Relaxed structures from a DFT study of interstitial Ta in AlP (F-43m)

They can include metastable forms and reference structures, such as a clean host or a free molecule. Learned potentials proposed many of the starting structures, and made any amorphous part.

A periodic cell (Al27P27Ta, charge +3, net moment 2 μB), relaxed in r2SCAN:
55
Lattice="-8.2175 0 8.2175 0 8.2175 8.2175 -8.2175 8.2175 0" pbc="T T T"
Al -0.073 0.106 0.068
Al -2.68 2.693 0.074
Al -5.54 5.525 0.188
Al -2.664 0.105 2.67
Al -0.061 2.697 2.663
Al -8.203 5.479 2.749
Al -5.473 2.739 2.77
Al -2.762 5.465 2.765
Al -5.488 8.187 2.761
P -4.115 4.106 4.117
P -6.844 6.832 4.115
P -9.56 9.607 4.142
Al -10.77 5.517 5.435
Al -5.474 0.11 5.475
Al -8.195 2.744 5.489
Al -2.763 2.74 5.472
Al -5.479 5.468 5.48
Al -0.194 5.51 5.524
Al -8.195 8.194 5.469
Al -2.762 8.191 5.497
Al -5.487 10.745 5.478
P -6.844 4.109 6.844
P -4.116 6.831 6.849
P -9.563 6.875 6.875
P -12.312 9.585 6.864
P -6.874 9.551 6.885
P -9.622 12.289 6.88
Al -5.486 2.742 8.193
Al -8.196 5.467 8.198
Al -2.758 5.479 8.217
Al -10.953 8.222 8.225
Al -5.468 8.185 8.208
Al -8.229 10.941 8.228
P -9.591 4.153 9.586
P -12.301 6.869 9.61
P -6.877 6.869 9.573
P -15.027 9.596 9.605
P -9.592 9.586 9.59
P -4.146 9.599 9.574
P -12.31 12.286 9.571
P -6.871 12.284 9.614
P -9.585 15.046 9.587
Al -5.42 5.53 10.786
Al -8.226 8.225 10.953
Al -10.95 10.943 10.954
P -9.613 6.876 12.303
P -12.301 9.552 12.302
P -6.868 9.585 12.317
P -9.56 12.292 12.303
P -12.259 15.089 12.271
P -15.068 12.302 12.35
Ta -13.698 13.703 13.699
P -9.613 9.607 15.033
P -12.333 12.31 15.05
P -15.128 15.08 15.127
